Simulation summary

We ran r2SCAN meta-GGA on tetragonal lithium zinc thiophosphate (space group I-4, no. 82) and found that its E_form is -0.79 eV per atom.
As measured, Fe3Al (Fm-3m) has a formation enthalpy of -78 kJ/mol (assessed experimental data). When D03 triiron aluminide is calculated with r2SCAN meta-GGA, the E_form is -0.14 eV per atom.
When triclinic silver dichloride (space group P-1, no. 2) is calculated with r²SCAN+rVV10, the E_form is -0.56 eV per atom.
When GeSe (Pnma) is measured, the formation enthalpy is -50.3 kJ/mol (298.15 K). We ran r²SCAN+rVV10 on rhombohedral germanium selenide (space group R3m, no. 160) and found that its E_form is -0.19 eV per atom.
When monoclinic Zr6Co2N (space group P21/c, no. 14) is calculated with r2SCAN meta-GGA, the E_form is -0.57 eV per atom.
We ran r²SCAN+rVV10 on RhSbS (space group P213) and found that its E_form is -0.69 eV per atom.
When tetragonal calcium bismuth tantalate (space group I4/mmm, no. 139) is calculated with HSE06 hybrid DFT, the E_form is -2.37 eV per atom.
We ran r2SCAN meta-GGA on hexagonal Li2ZnSi (space group P63/mmc, no. 194) and found that its E_form is -0.32 eV per atom.
When SrBi2O6 (space group P-31m) is calculated with HSE06+D3, the E_form is -1.38 eV per atom.
We ran r²SCAN+rVV10 on orthorhombic SrMgIn2 (space group Pnma, no. 62) and found that its E_form is -0.45 eV per atom.
We ran optB86b-vdW on rhombohedral strontium nitride chloride (space group R-3m, no. 166) and found that its E_form is -1.66 eV per atom.
We ran r²SCAN+U on monoclinic CoTi2O2(PO4)2 (space group P21/c, no. 14) and found that its E_form is -2.72 eV per atom.
We ran r2SCAN meta-GGA on CuCrTiS4 (space group Imma) and found that its E_form is -1.15 eV per atom.
When orthorhombic PaSc2Fe (space group Pnma, no. 62) is calculated with r2SCAN meta-GGA, the E_form is -0.07 eV per atom.
We ran r2SCAN meta-GGA on LuHfN2 (space group R-3m) and found that its E_form is -2.03 eV per atom.
We ran r²SCAN+rVV10 on tetragonal In2TeS2 (space group I41md, no. 109) and found that its E_form is -0.62 eV per atom.
When BeCdSi2P4 (space group I-4) is calculated with r2SCAN meta-GGA, the E_form is -0.32 eV per atom.
When monoclinic Ba6Ga2O (space group P21/c, no. 14) is calculated with HSE06 hybrid DFT, the E_form is -0.73 eV per atom.
We ran r²SCAN+rVV10 on monoclinic GeSiS3 (space group C2/m, no. 12) and found that its E_form is -0.51 eV per atom.
We ran r2SCAN meta-GGA on tetragonal Fe4Ni3 (space group I4/mmm, no. 139) and found that its E_form is -0.08 eV per atom.
We ran r2SCAN meta-GGA on BaBAsO5 (space group P3121) and found that its E_form is -2.40 eV per atom.
We ran r²SCAN+rVV10 on Rb2Ag2SnTe4 (space group Fmm2) and found that its E_form is -0.61 eV per atom.
We ran r2SCAN meta-GGA on tetragonal Nb2Ge (space group I4/mcm, no. 140) and found that its E_form is -0.43 eV per atom.
When monoclinic Tm3NiSi3 (space group C2/m, no. 12) is calculated with r2SCAN meta-GGA, the E_form is -0.89 eV per atom.
When Ca2Cu(PO4)2 (space group P-1) is calculated with r²SCAN+U, the E_form is -2.75 eV per atom.
When orthorhombic LiRhGeO4 (space group Imma, no. 74) is calculated with HSE06 hybrid DFT, the E_form is -1.64 eV per atom.
When monoclinic CuZnGaSe3 (space group Cm, no. 8) is calculated with r²SCAN+rVV10, the E_form is -0.64 eV per atom.
We ran r2SCAN meta-GGA on V2RuN (space group P63/mmc) and found that its E_form is -0.80 eV per atom.
We ran r²SCAN+rVV10 on monoclinic TiW2O8 (space group C2/m, no. 12) and found that its E_form is -2.55 eV per atom.
When trigonal NaAgGa2O4 (space group P-3m1, no. 164) is calculated with r2SCAN meta-GGA, the E_form is -1.74 eV per atom.
When monoclinic BaMo2(PO4)3 (space group Cc, no. 9) is calculated with r²SCAN+U, the E_form is -2.56 eV per atom.
When AgSbTe (space group C2/m) is calculated with r2SCAN meta-GGA, the E_form is -0.04 eV per atom.